Calculated properties

tetragonal W2B (tungsten boride) (space group #140), -3% biaxial strain in the (001) plane; PBE; volume per atom: 12.1 Å^3/atom; vs measured: unstrained W2B (I4/mcm): volume = 12.26 Å³/atom (diffraction)
beta′-AgZn, +1% biaxial strain in the (001) plane; PBE; volume per atom: 16.1 Å^3/atom; vs measured: unstrained AgZn (Pm-3m): volume = 15.72 Å³/atom (diffraction)